| Crystal | Symmetry | Case | Theory | Mean atomic volume [Å³/atom] | experimental value |
|---|---|---|---|---|---|
| Ga7InSe5Te3 | P3m1 | biaxially strained by +1.5% in the (0001) plane | rev-vdW-DF2 | 28 | - |
| AsCuMg | I4_1md | - | r2SCAN | 18 | AsCuMg (P4/nmm): volume 16.31 Å³/atom (diffraction) |
| Mo2ReSSe5 | Cm | P = 8 GPa | r2SCAN+D3(BJ) | 18 | - |
| Ni3Au2Ga2 | R-3m | - | HSE06 | 14 | - |
| Cd5S2SeTe2 | Cm | - | PBEsol | 29 | - |
| Au5In | P2/m | - | LDA | 17 | - |
| Sn6GeSi3 | R3m | - | GFN1-xTB (tight binding) | 29 | - |
| Ga2GeO7Sn | Cm | - | PBEsol | 12 | - |
| N6Nb3Ta5 | C2/m | - | r2SCAN | 12 | - |
| Ge2Nb | I4/mmm | biaxially strained by -0.75% in the (001) plane | r2SCAN | 16 | - |
| GaHfNi | P-62m | - | PET-OMat-S (machine-learned potential) | 15 | - |
| rhombohedral perovskite GaLaO3 | - | - | PBEsol | 12 | volume 11.91 Å³/atom (diffraction) |
| ScRuZn5 | P4/mmm | - | HSE06 | 17 | - |
| AlBGaSb3 | Cm | - | PET-OMAD-S (machine-learned potential) | 25 | - |
| V7Co | I4/mmm | - | PBEsol | 12 | - |
| AgAl4 | R-3m | ε_[1-100] = -1.2%, uniaxial | HISS | 16 | - |
| zinc-blende MgSe | - | biaxially strained by -3% in the (001) plane | PET-OMat-S (machine-learned potential) | 26 | - |
| RhSn2 | Cmce | biaxially strained by +1% in the (010) plane | r2SCAN | 21 | unstrained RhSn2 (I4/mcm): volume 19.37 Å³/atom (diffraction) |
| Fe3GaPt4 | Pmmm | - | PET-OMat-S (machine-learned potential) | 14 | - |
| YScN2 | R-3m | - | PET-MAD-S 1.6 (machine-learned potential) | 13 | - |
| cyclohexasulfur (S) | - | P = 1 GPa | HSE06+D3 | 23 | S (R-3) at ambient pressure: volume 23.56 Å³/atom (183 K, diffraction) |
| HgTe2Zn | P6_3mc | - | WC | 31 | - |
| PtRu9 | P-6m2 | - | PET-OMat-S (machine-learned potential) | 14 | - |
| Ag2Al2S2TeSe | P1 | P1 order with 67% unlike pairs | r2SCAN | 24 | - |